Simulation summary

CoBi₂O₆ (P3̄1m), +0.8% [0001] uniaxial strain | PBEsol (remark: doubtful: two programs disagree under PBEsol) | density of states within about 0.2 eV of the Fermi level: 0.523 states/eV per atom | spin polarisation near the Fermi level: -48.45 % | uniaxial stress, positive in tension: 0.214 GPa
Ga₄NP₂Sb (R3m) | PBEsol | lowest optical phonon at the zone centre (negative if imaginary): 38.38 cm⁻¹
Na₂ZnSiSe₂S₂ (C2) | r2SCAN | volume: 23 Å³/atom
Ir₂AgZn₃ (Cmmm) | r2SCAN | theoretical band gap: 0.0 eV
MgCdNb₂S₇ (C2) | PET-OMat-S (machine-learned potential) | formation energy: -0.7 eV/atom
SnAgSb (P4/nmm) | r2SCAN | volume: 25 Å³/atom
Hf₃N₄ (hafnium(IV) nitride) (C2/m), -1.5% biaxial strain parallel to (001) | PBEsol (remark: without LO-TO splitting) | highest zone-center phonon frequency: 762 cm-1
SrAgP (P6₃/mmc) | TM | volume: 23 Å³/atom; vs lab value: volume = 23.09 Å³/atom (diffraction)
WNi₆Sn (P4/mmm) | LDA | density of states within about 0.2 eV of the Fermi level: 0.961 states/eV per atom
Ba₃SrCd₂S₆ (Cm) | vdW-DF | formation energy: -1.9 eV/atom
Pd₄Sn (P2/m) | optB86b-vdW | density of states within about 0.4 eV of the Fermi level: 0.541 states/eV per atom
MgPt₆Zn (Fm3̄m) | LDA | volume: 15 Å³/atom
L12 Mn₃Pt (Pm3̄m) | r2SCAN+SOC | net magnetic moment: 3.1 μB/atom
Cd2As2O7 (C2/c) | HSE06 (remark: doubtful) | theoretical band gap: 3.7 eV
Cs2HgPo2 (C2/m) | PBEsol | lattice constant a: 16.89 Å | lattice constant b: 5.837 Å | lattice constant c: 5.288 Å | density: 5.719 g/cm³ | mean distance to the nearest neighbour: 3.204 Å | β of the conventional cell: 99.78 °
BaZrN2 (P4/nmm) | PBEsol | elastic constant C33: 138.3 GPa | elastic constant C44: 33.85 GPa | Poisson's ratio (Hill average): 0.336 | longitudinal speed of sound in a polycrystal: 5.227 km/s | transverse speed of sound in a polycrystal: 2.597 km/s | elastic Debye temperature: 332.3 K
AgGaTe2 (I-42d), +3% biaxial strain in the (110) plane | HSE06 | volume: 32 Å³/atom; vs lab value: unstrained AgGaTe2 (I-42d): volume = 29.51 Å³/atom (diffraction)
Sr2In (I4/mmm) | OFR2 | formation energy: -0.4 eV/atom
Ga2Al3N5 (Imm2) | PBEsol | bulk modulus: 197 GPa
Ag₂Cu (I4/mmm) | LDA | theoretical band gap: 0.0 eV
Ni₆InSb (P6̄m2) | MACE-MPA-0 (machine-learned potential) | formation energy: -0.1 eV/atom
Cs₂FeCdC₆N₆ (Fm3̄m), at a pressure of 4 GPa | PBEsol | theoretical smallest direct gap: 4.674 eV
MnGa₄ (Im3̄m), -1% biaxial strain parallel to (111) | rVV10 | net magnetic moment: 0.0 μB/atom
MgCdGe₂P₄ (I4̄) | PBEsol | formation energy: -0.2 eV/atom
NaHTe (C2) | PBEsol (remark: without LO-TO splitting) | highest zone-center phonon frequency: 2005 cm-1
NbAlCo4 (F-43m) | LDA | density of states within about 0.2 eV of the Fermi level: 1.218 states/eV per atom | largest spin moment on one atom: 0.000 μB
TaGa₂ (P4/mmm) | PBEsol | formation energy: 0.0 eV/atom
TaVMoRu (P4mm), +0.5% biaxial strain parallel to (100) | PBEsol | lowest optical phonon at the zone centre (negative if imaginary): 123.5 cm⁻¹
Zn₈SeTe₇ (P3m1) | Stillinger-Weber (force field) | shear modulus (Hill average): 22.29 GPa | Young's modulus (Hill average): 59.08 GPa | elastic constant C11: 86.47 GPa | elastic constant C12: 42.72 GPa | elastic constant C13: 39.34 GPa | elastic constant C33: 91.59 GPa
In3Al3P5As (Cm), on the lattice of In3Al3P5Sb | HSE06 | theoretical band gap: 2.1 eV
MgHf₂Rh (P4mm), at a pressure of 6 GPa | optB86b-vdW | density of states within about 0.2 eV of the Fermi level: 0.429 states/eV per atom | mean Fermi velocity: 4.318 10⁵ m/s
Hf₄GeC₂P (P6̄m2) | r2SCAN | lattice constant a: 3.362 Å | lattice constant c: 12.68 Å | density: 11.26 g/cm³ | mean distance to the nearest neighbour: 2.411 Å